First-principles data

L12 TiRh3 was studied in optB86b-vdW, where its formation energy per atom equals -0.64 eV atom⁻¹. When MgAl2O4 (Fd-3m) is measured, the static permittivity is 8.4 (spinel, single crystal, 100 Hz to 100 kHz). Within DFT-LDA, MgAl2O4 spinel (Fd-3m) is found to have a static relative permittivity of 8.0. In the lab, Ag7AsS6 (P213) shows a formation enthalpy of -201 kJ/mol, or -0.149 eV per atom (by electromotive force measurements). argyrodite-type Ag7AsS6 was studied in rev-vdW-DF2, where its formation energy per atom equals -0.08 eV atom⁻¹. In the lab, Ca2MgSi2O7 (P-421m) shows a volume of 12.93 Å³/atom (diffraction). Within r2SCAN0, Ca2MgSi2O7 (P-421m) is found to have a V/N of 12.6 Å3/atom. In experiments on ZnS (F-43m), the Debye temperature is 315 K (cubic, 300 K). zinc-blende ZnS (F-43m) was studied in HSE, where its Debye characteristic temperature equals 359 K. In the lab, CdGeAs2 (I-42d) shows a band gap of 0.55 eV (chalcopyrite). Within PBE0, chalcopyrite CdGeAs2 is found to have a calculated Eg^dir of 1.00 eV. As measured, TiCoSb (F-43m) has a = 5.882 Å (half-Heusler, MgAgAs type, ceramic, 300 K, X-ray powder diffraction with Ge standard). Within r2SCANh, half-Heusler TiCoSb is found to have a lattice constant a of 5.828 Å. Within PBE+U, MnGeAs2 (I-42d) is found to have a lattice constant a of 5.961 Å and a lattice constant c of 11.276 Å. In the lab, FeSi (phase not stated) shows a saturation moment per atom of 0.1 μB (5 K, disordered alloy, per Fe atom, magnetisation measurements). Within rev-vdW-DF2, naquite (FeSi) is found to have a net spin moment of 0.00 μ_B/atom. In the lab, GaS (P63/mmc) shows a Debye temperature of 215 K (hexagonal). hexagonal GaS was studied in rVV10, where its compressional wave velocity vp equals 4.14 km s⁻¹, its transverse elastic wave velocity equals 2.37 km s⁻¹ and its Debye characteristic temperature equals 261 K. defect chalcopyrite HgIn2Se4 was studied in r2SCAN+rVV10, where its formation energy per atom equals -0.58 eV atom⁻¹. Within DD-r2SCANH with spin-orbit coupling, β-SrCN2 (r2SCAN-optimized structure) is found to have a calculated energy gap of 5.78 eV. hexagonal MnPtGa (P63/mmc) was studied in r2SCAN0, where its m_spin(Mn) equals 4.39 μB. Measurements on Rb2S (Fm-3m) find a = 7.65 Å (antifluorite). cubic Rb2S was studied in GGA-PBEsol, where its lattice constant a equals 7.673 Å. Within HSE, tetragonal AgInS2 is found to have a formation energy per atom of -0.56 eV atom⁻¹. Experiment gives InAs (F-43m) a volume of 27.79 Å³/atom (diffraction). Within revPBE, zinc-blende InAs (F-43m) is found to have a V/N of 30.3 Å3/atom. alpha′-NaV2O5 was studied in RPBE (remark: of the electrons alone, at long wavelengths), where its optical refractive index equals 2.51 and its birefringence δ equals 1.39. In experiments on Tl4Ta2S11 (P-1), the volume is 25.74 Å³/atom (diffraction). Within PBE0, Tl4Ta2S11 (P-1) is found to have a V/N of 28.1 Å3/atom. Experimentally, TaCl4 (C2/m) has a formation enthalpy of -705 kJ/mol (monoclinic, 298 K). TaCl4 (C2/m) was studied in revTPSS, where its formation energy per atom equals -1.31 eV atom⁻¹. Within r2SCAN0, wolframite InTaO4 (P2/c) is found to have a shear modulus (isotropic average) of 83.0 GPa, a polycrystalline elastic modulus E of 220 GPa, an effective isotropic Poisson ratio of 0.322, a C11 of 298 GPa, a C12 of 170 GPa and a C13 of 171 GPa. KV4O10 (Cmcm) was studied in r2SCAN+rVV10 (remark: without LO-TO splitting), where its top zone-centre optical mode equals 1081 cm^-1. Experimentally, CuSO4 (Pnma) has a = 8.39, b = 6.69, c = 4.83 Å (diffraction, on the paper's own axes). CuSO4 (Pnma) was studied in vdW-DF3-opt2, where its lattice constant a equals 8.427 Å, its length of lattice vector b equals 6.658 Å and its lattice constant c equals 4.886 Å. As measured, CuAs2O4 (P42/mbc) has a net moment of 0.15 μB/atom (at 1.85 K, by SQUID magnetometry, on randomly oriented crystals). Within r²SCAN, trippkeite (CuAs2O4) is found to have a net spin moment of 0.14 μ_B/atom. Within rVV10, rock-salt NiO (remark: in its own antiferromagnetic order) is found to have a net spin moment of 0.00 μ_B/atom.